orthorhombic KAuO2 [Pmmm] by r²SCAN+rVV10 -> K0 62 GPa
monoclinic K2AgRhF6 [Cc] by PBEsol -> crystal density 4.25 g/cm³
delta-NiIn [Pm-3m] by r2SCAN -> shear modulus of elasticity 46 GPa, Young modulus 124 GPa
rhombohedral NiCr2GeO6 [R3] by r²SCAN+U -> average volume per atom 9.6 A^3/atom
tetragonal Ba2RhH5 [I4mm] by r2SCAN -> net spin moment 0.00 μ_B/atom
tetragonal UNiGa5 [P4/mmm] by r2SCAN -> K0 102 GPa
triclinic MnCrOF5 [P1] by r²SCAN+rVV10 -> average volume per atom 11.2 A^3/atom
tetragonal Lu2Au2Sn [P42/mnm] by PBE -> average volume per atom 22.6 A^3/atom
orthorhombic Pd9Al [Cmmm] by PBE -> net spin moment 0.00 μ_B/atom
LiCaSb [P63/mmc] by r2SCAN -> crystal density 3.77 g/cm³, ΔE vs. competing phases 28 meV atom⁻¹, E_coh 3.15 eV per atom
tetragonal CsFeO2 [I-42d] by r²SCAN linear response, Monte Carlo -> T_N (linear response) 1055 K
orthorhombic Na2TeO4 [Pbcn] by diffusion Monte Carlo on cohesion (with LDA's fixed nodes, against r²SCAN) -> change in cohesive energy on going from DFT to diffusion QMC -0.20 eV per atom
hexagonal TaMoSe4 [P-6m2] by r²SCAN+rVV10 -> net spin moment 0.12 μ_B/atom
LiGeP [R3m] by rev-vdW-DF2 -> average volume per atom 20.6 A^3/atom
tetragonal LiB5S2 [I422] by PBE -> K0 115 GPa
KCuTiSe3 [Cmcm] by r2SCAN -> formation energy from the elements -1.13 eV per atom
Sr2Co2O5 [Pm] by r²SCAN+U -> site magnetic moment (max.) 2.92 μ_B, volume magnetization μ0M 0.00 T, absolute DOS spin polarization at EF 75 %, energy gain of the FM state over the most stable alternative spin configuration -38 meV per magnetic atom [experimental value: SrCoO2.5 (Ima2): ordered moment 3.12 μB (for Co, give or take 0.13, the larger of two, on the octahedral site, at 10 K, by neutron diffraction, on a powder)]
orthorhombic ZrTa2Os3Si3 [Ima2] by PBE -> calculated band gap Eg 0.00 eV
orthorhombic Rb3Mg2HgBi3 [Cmme] by r²SCAN+rVV10 -> average volume per atom 35.3 A^3/atom
hexagonal Ba2O(O2) [P-6m2] by r2SCAN -> formation energy from the elements -2.20 eV per atom
tetragonal MgZrN2 [I41/amd] by r2SCAN -> average volume per atom 11.4 A^3/atom
cubic Co2VSb [Fm-3m] by r2SCAN -> net spin moment 1.00 μ_B/atom
trigonal Li2LaLuSn2 [P-3m1] by r2SCAN -> formation energy from the elements -0.74 eV per atom
CsCl-type TiRu by r2SCAN -> average volume per atom 14.4 A^3/atom [experimental value: volume 14.42 Å³/atom (diffraction)]
tetragonal Cs2NaI7 [I4/mmm] by r²SCAN+rVV10 -> net spin moment 0.00 μ_B/atom
tetragonal BaNi2Pb [P4mm], double counting: fixed, kelvin: 600 by PBEsol+DMFT at 600 K with a fixed double counting, paramagnetic -> charge gap of the paramagnetic DMFT solution 0.0 eV, mass renormalisation factor within DMFT 1.8, DMFT electronic specific heat coefficient per formula unit 26.8 mJ/(mol K²), largest persistent on-site moment along one axis in the paramagnetic DMFT solution 0.3 μ_B, largest equal-time local moment along one axis in DMFT 1.03 μ_B
scheelite-type AgTcO4 [I41/a] by r²SCAN+rVV10 -> average volume per atom 13.1 A^3/atom [experimental value: volume 13.84 Å³/atom (100 K, diffraction)]
Fe2NiIr [P4/mmm] by r²SCAN with spin-orbit coupling, self-consistent -> MAE per unit volume K in r2SCAN with self-consistent spin-orbit coupling 6.70 MJ/m³, E_MCA per magnetic atom (self-consistent r2SCAN+SOC) 0.526 meV
monoclinic RbNaIrO4 [C2/c] by r²SCAN+rVV10 -> formation energy from the elements -1.27 eV per atom
AgTe3I [Pmna] by r²SCAN+rVV10 -> crystal density 6.01 g/cm³, ΔE vs. competing phases 2 meV atom⁻¹, E_coh 2.54 eV per atom
CoCu2 [P-3m1] by r2SCAN -> formation energy from the elements 0.05 eV per atom
LaSnSbP [P4/nmm] by r2SCAN -> formation energy from the elements -0.82 eV per atom